At the DFT (PBEsol) level, MnMgTe<sub>2</sub> [No. 8] (+2.25% uniaxial strain along [001]) shows a theoretical band gap of 1.24 eV.
According to r2SCAN meta-GGA, OsO3 [Pm-3m] has a B<sub>0</sub> of 257 GPa.
According to DFT (PBEsol), VPrO<sub>3</sub> [No. 221] has a V/N of 11.0 Å3/atom. In the lab, it shows a volume of 11.77 Å³/atom (diffraction).
According to SevenNet-l3i5 (machine-learned potential), monoclinic titanium monoxide (-1% biaxial strain in the (001) plane) has a V/N of 10.7 Å3/atom. Experimentally, unstrained TiO (C2/m) has a volume of 10.80 Å³/atom (diffraction).
At the DFT (PBEsol) level, PbS<sub>2</sub>O<sub>5</sub> [No. 14] (+3% biaxial strain in the (001) plane) shows a V/N of 15.6 Å3/atom.
According to HSE06 hybrid DFT, a freestanding sheet of ZrSSe (on the lattice of PtSSe) (remark: doubtful) has an ionization potential of 6.04 eV.
According to r2SCAN meta-GGA, ZrTi3O8 [Pmmm] has an enthalpy of formation of -3.41 eV per atom.
According to DFT-LDA, a freestanding sheet of SnHfS<sub>3</sub>Se (remark: doubtful) has a workfunction of 6.34 eV.
According to DFT (PBEsol), ZnCdMgO<sub>3</sub> [No. 8] has a shortest center-to-vertex distance in the O coordination polyhedron of 1.964 Å and a maximum distance from O to its first-shell neighbors of 2.199 Å.
At the r2SCAN meta-GGA level, Ni<sub>3</sub>MgNa<sub>4</sub>F<sub>12</sub> [No. 65] shows a highest spin moment of any atom of 1.770 μB.
According to rigid-ion Morse (force field), ZnMgO<sub>2</sub> [No. 156] (-1.5% uniaxial strain along [0001]) has a V/N of 11.8 Å3/atom.
At the rVV10 level, GeBiSbTe4 [R3m] (+1.6% biaxial strain in the (0001) plane, other dimensions held) shows a strain energy E<sub>s</sub> of 4.602 meV atom⁻¹ and a mean in-plane stress (negative in compression) of 1.349 GPa.
At the PBE+D3 level, Ga<sub>2</sub>PSb [No. 156] shows a density of electronic states g(E) within roughly 0.2 eV on either side of the Fermi level of 0.053 states/eV per atom.
At the SevenNet-0+D3(BJ) (machine-learned potential) level, LiSb<sub>2</sub>NbO<sub>6</sub> [No. 99] shows an enthalpy of formation of -1.70 eV per atom.
At the r2SCAN meta-GGA level, Zr2MoN3 [Immm] shows a theoretical band gap of 0.00 eV.
At the DFT (PBEsol) level, LaTiNO2 [I212121] shows a theoretical band gap of 1.29 eV.